First-principles data

According to MACE-MPA-0 (machine-learned potential), Pd₅CdAs (space group No. 123) has a V/N of 17 Å3/atom.
According to PBE, Cu₃VO₄ (space group No. 121) (uniaxial strain ε = +1% along [100]) has a V/N of 12 Å3/atom.
According to PBE, Ba₂LaSbO₆ (space group No. 148) has a V/N of 17 Å3/atom.
At the PBE level, HfNb₃N₄ (space group No. 221) shows a V/N of 11 Å3/atom.
At the LDA level, β-SnSe (uniaxial strain ε = -1% along [100]) shows a V/N of 25 Å3/atom. Measurements on unstrained SnSe (Fm-3m) find a volume of 27.27 Å³/atom (diffraction).
At the SevenNet-0 (machine-learned potential) level, ZrNbN₂ (space group No. 51) shows a V/N of 12 Å3/atom.
At the LDA level, rock-salt PbTe (uniaxial strain ε = +1.2% along [001]) shows a V/N of 33 Å3/atom. As measured, unstrained PbTe (Fm-3m) has a volume of 33.61 Å³/atom (298 K, diffraction).
According to PBEsol, HfTa4W2C7 (space group R3m) (-0.75% biaxial strain in the (0001) plane) has a V/N of 11 Å3/atom.
According to r2SCAN, HfTi₃Si₄ (space group No. 6) (ε_biax = -1% in the (001) plane) has a V/N of 15 Å3/atom.
At the r2SCAN level, gamma-Sn₃N₄ shows a V/N of 13 Å3/atom.
According to SevenNet-0 (machine-learned potential), Fe₁₄CoNi (space group No. 65) (ε_biax = +2% in the (001) plane) has a V/N of 12 Å3/atom.
At the PET-MAD-S 1.6 (machine-learned potential) level, rock-salt MgO (uniaxial strain ε = -3% along [111]) shows a V/N of 9 Å3/atom. When unstrained MgO (Fm-3m) is measured, the volume is 9.34 Å³/atom (296 K, diffraction).
At the RPBE level, SrHCl (space group No. 194) shows a V/N of 22 Å3/atom. In experiments on SrHCl (P4/nmm), the volume is 19.50 Å³/atom (diffraction).
According to MACE-MPA-0 (machine-learned potential), TiWO₅ (space group No. 38) (ε_biax = -0.75% in the (100) plane) has a V/N of 13 Å3/atom.
According to PBE+D3(BJ), ZrSnAs₂I₂ (space group No. 10) (ε_biax = +2% in the (100) plane) has a V/N of 30 Å3/atom.
At the PBE level, Ba₂SbTaO₆ (space group No. 148) shows a V/N of 16 Å3/atom.